Computed values

Calculations on silver cobalt oxide (space group R3̄m) with revPBE yield a volume per atom of 11 Å^3/atom.

With GGA-PBE, we obtain for Fe2CoAs3 (space group Pm) a magnetic moment per atom of 0.0 Bohr magnetons per atom.

Calculations on ordered Ge₀.₅Si₀.₅N (space group P3m1) with LDA yield a directionally averaged hole effective mass (harmonic mean) of 0.525 mₑ.

With PBE+rVV10L, we obtain for AgCu₂Sn (space group Pmn2₁) (+1% (001) biaxial strain) a density of states N(E) averaged over approximately EF ± 0.2 eV of 0.284 states/eV per atom.

With PET-OMat-S+D3(BJ) (machine-learned potential), we obtain for YTaBr₇Cl (space group P1) a volume per atom of 32 Å^3/atom.

Calculations on ZrTiNbN3 (space group I4mm) (-1% biaxial strain in the (001) plane) with PET-OMat-S (machine-learned potential) yield a volume per atom of 11 Å^3/atom.

Calculations on GaAl6As5Sb2 (space group R3m) (+1.6% biaxial strain in the (0001) plane) with GGA-PBEsol yield a volume per atom of 25 Å^3/atom.

Calculations on zincblende gallium phosphide with PBE+D3(BJ) yield a theoretical Eg of 1.6 eV. In the lab, it shows a band gap of 2.25 eV (zincblende, 300 K).

Calculations on zincblende gallium nitride with GW (G₀W₀@LDA) yield a theoretical Eg (direct) of 2.725 eV. Experimentally, it has a band gap of 3.23 eV (cubic, 300 K).

With LDA, we obtain for WS2 (space group P63/mmc) (+1.5% uniaxial strain along [1-100], other dimensions held) a directionally averaged hole effective mass (harmonic mean) of 0.609 mₑ. As measured, WS2 (single layer, P63/mmc) has a hole mass of 0.39 m_e (monolayer, film, 300 K, parabolic fit of ARPES bands).

Calculations on HfTi₄C₂N₃ (space group Imm2) (-2% (001) biaxial strain) with GGA-PBE yield an a of 3.026 Å, a b lattice parameter of 4.253 Å, a c of 15.59 Å, a ρ_calc of 7.220 g/cm3, an average nearest-neighbor distance of 2.117 Å and a shortest bond length from Ti to its first coordination sphere of 2.096 Å.

Calculations on Sr2MnFeO6 (space group P4/mmm) (+1.5% biaxial strain in the (001) plane, other dimensions held) with GGA-PBEsol (remark: doubtful) yield a density of states N(E) averaged over approximately EF ± 0.2 eV of 0.254 states/eV per atom, an electron spin polarization in an energy window around EF of 32.46 % and an E(ε) − E(0) of 5.624 meV/atom.

Calculations on MgZnO2 (space group Cmmm) (started as Cmmm (form 1)) with r²SCAN yield a theoretical Eg (direct) of 2.500 eV. Experimentally, MgZnO2 (alloy, P63mc) has a band gap of 4.5 eV (film).

Calculations on YInN2 (space group R-3m) with SevenNet-l3i5 (machine-learned potential) yield an elastic stiffness constant C44 of 66.29 GPa, a Poisson's ratio from the Hill-averaged bulk and shear moduli of 0.305, a polycrystalline longitudinal elastic wave velocity vl of 6.221 km/s, a speed of sound (shear waves, polycrystal) of 3.298 km/s and a Debye temperature from elastic constants of 457.4 K.

Calculations on Cs4NiGe2O7 (space group P-1) with r²SCAN yield a maximum local spin moment of 1.620 μB.

With LDA+U, we obtain for CdCl2-type nickel chloride a directionally averaged hole effective mass (harmonic mean) of 1.282 mₑ and a maximum local spin moment of 1.640 μB. Experiment gives it an ordered moment of 2.11 μB (for Ni).

With HSE06@PBE, we obtain for a 2D sheet of ordered GaSe₀.₅S₀.₅ (remark: doubtful) an electron affinity of 3.8 eV.

With HSE06, we obtain for CdGe₂SnO₅ (space group P3m1) (in the ZnGe₂SnO₅ lattice) a theoretical Eg of 0.0 eV.

Calculations on MgMnSe₂ (space group P4̄m2) with PET-OMat-S (machine-learned potential) yield a volume per atom of 26 Å^3/atom.

Calculations on Li2TaNbO6 (space group R-3) (+0.75% uniaxial strain along [0001]) with GGA-PBE yield a volume per atom of 11 Å^3/atom.

Calculations on Fe7Pt (space group Cmmm) with EAM (force field) yield a volume per atom of 12 Å^3/atom.

With SevenNet-l3i5 (machine-learned potential), we obtain for Fe₃CoB₄ (space group Pm) a lowest zone-center optical phonon frequency (negative if imaginary) of 163.9 cm^-1.

Calculations on LaYNb₂O₈ (space group C2) (+4.5% shear, axes [100] and [010]) with MACE-MPA-0 (machine-learned potential) yield an E(ε) − E(0) of 3.057 meV/atom and a shearing stress (τ) of 1.584 GPa.

Calculations on InGaSeTe (space group R3m) (-3% (0001) biaxial strain) with HSE06@PBE yield a theoretical Eg of 1.3 eV.

With GGA-PBE, we obtain for In₂GaP₃ (space group C222₁) a lowest zone-center optical phonon frequency (negative if imaginary) of 64.84 cm^-1.

Calculations on GaAlPBi (space group Pmm2) with GGA-PBE yield a VRH shear modulus G of 29.33 GPa, a Hill-averaged Young's modulus of 74.39 GPa, a Poisson's ratio from the Hill-averaged bulk and shear moduli of 0.268, a polycrystalline longitudinal elastic wave velocity vl of 4.195 km/s, a speed of sound (shear waves, polycrystal) of 2.361 km/s and a Debye temperature from elastic constants of 262.1 K.

With GGA-PBE, we obtain for GaAlS₃ (space group R3̄) a ρ_calc of 3.534 g/cm3, an average nearest-neighbor distance of 2.396 Å, an a of 6.141 Å, a c of 16.65 Å and an average S-site bond length (4 nearest neighbors) of 2.464 Å.

With GGA-PBE, we obtain for Ba₂SnTiO₆ (space group P4/mmm) (+3% shear, axes [100] and [001]) a me* of 0.38 mₑ.

Calculations on a sheet of Si with GGA-PBE yield a work function φ of 4.7 eV.

With rev-vdW-DF2, we obtain for ordered TiS₁.₅Te₀.₅ (space group P3m1) (in the Mo₂S₃Te lattice) a magnetic moment per atom of 0.1 Bohr magnetons per atom.

Calculations on TiTaSiGe (space group Pmmm) with PET-OMat-S (machine-learned potential) yield a bulk modulus of 145 GPa.

Calculations on AlBN₂ (space group R3m) (+1% (0001) biaxial strain) with r²SCAN yield a volume per atom of 8 Å^3/atom.